Computed values

## VSnS2Se2, atomically thin sheet, -1.5% uniaxial strain in its plane, at right angles to a shortest lattice vector
AM05 results
calculated band-gap energy: 0.00 eV

## ScSi2TaO8 [No. 119], +1.5% biaxial strain in the (110) plane
r²SCANh results
calculated band-gap energy: 4.92 eV

## TiO2 (anatase)
HSE06 hybrid DFT results
calculated band-gap energy: 3.53 eV
observed: optical gap 3.2 eV (the edge, not the first allowed direct transition, at room temperature, by optical absorption)

## PbTaCSn [No. 25]
optB88-vdW results
calculated band-gap energy: 0.00 eV

## Pb3Nb2O8 [No. 5]
mBJ results
calculated band-gap energy: 3.88 eV
observed: Pb3Nb2O8 (phase not stated): band gap 2.72 eV

## LiLaTi2O6 [P4/mmm]
r²SCANh results
calculated band-gap energy: 3.24 eV

## SrHfSi3O9 [No. 188]
SCAN results
calculated band-gap energy: 5.31 eV

## wurtzite BeO [P63mc]
GW (G0W0 from PBEsol) results
calculated band-gap energy: 10.14 eV
observed: band gap 10.4 eV

## PbSrRu2O6 [No. 38]
revPBE results
calculated band-gap energy: 0.00 eV

## KNbO3 [Pm-3m]
HSE06@PBE results
calculated band-gap energy: 3.37 eV

## YIn2Al2N5 [No. 8]
DFT (PBE) results
calculated band-gap energy: 1.16 eV

## WMoS3Te [No. 156], +1% biaxial strain in the (0001) plane
GW (G0W0 from LDA) results
calculated band-gap energy: 0.87 eV

## WTe2, atomically thin sheet, +1.6% uniaxial strain in its plane, at right angles to a shortest lattice vector
DFT (PBEsol) results
calculated band-gap energy: 1.14 eV

## Hf3SnO8 [No. 38], on the lattice of Hf3TiO8
DFT (PBEsol) results
calculated band-gap energy: 3.17 eV

## Cd2HfTiO6 [No. 146], on the lattice of Cd2HfZrO6
DFT (PBE) results
calculated band-gap energy: 2.11 eV

## ScAu2 [No. 139], on the lattice of ScCu2
DFT-LDA results
calculated band-gap energy: 0.00 eV

## YAlN2 [No. 156]
LAK results
calculated band-gap energy: 2.64 eV

## AlB5N6 [No. 38]
DFT-LDA results
calculated band-gap energy: 2.26 eV

## InB7N8 [No. 35], at 8 GPa
optB86b-vdW results
calculated band-gap energy: 2.36 eV

## Cs2AgBiCl6 double perovskite, -3.6% biaxial strain in the (111) plane, other dimensions held
HSE06@PBE results
calculated band-gap energy: 2.69 eV
observed: unstrained Cs2AgBiCl6 (cubic double perovskite, Fm-3m): band gap 2.77 eV (powder, optical absorption)

## HfSnGeSiS8 [P2]
optB88-vdW results
calculated band-gap energy: 0.00 eV

## HfOs [Pm-3m]
DFT (PBEsol) results
calculated band-gap energy: 0.00 eV

## ZrHfS2Se2, atomically thin sheet
HSE06@PBE results
calculated band-gap energy: 1.64 eV

## Janus SnSSe [No. 156], +1% biaxial strain in the (0001) plane
PBE0 results
calculated band-gap energy: 2.02 eV
observed: SnSSe (alloy, P-3m1): band gap 1.59 eV (nanostructure, diffuse reflectance)

## GeSiN2O [No. 4]
DFT (PBE) results
calculated band-gap energy: 3.57 eV

## In3GaTe2Se2 [No. 156]
r²SCAN+D3(BJ) results
calculated band-gap energy: 0.66 eV

## WMoSe2Te2 [No. 187]
r²SCAN+rVV10 results
calculated band-gap energy: 0.45 eV

## ZnSiN2 [No. 156], at 6 GPa
HSE06 hybrid DFT results
calculated band-gap energy: 2.02 eV

## LiBiHf2O6 [No. 121], at 16 GPa
DFT (PBE) results
calculated band-gap energy: 2.34 eV

## InGaPAs [No. 156]
HSE06+D3(BJ) results
calculated band-gap energy: 0.95 eV

## GaTe, atomically thin sheet, +1.5% uniaxial strain along a shortest lattice vector
rSCAN results
calculated band-gap energy: 1.71 eV

## ZrWSi [No. 189]
AM05 results
calculated band-gap energy: 0.00 eV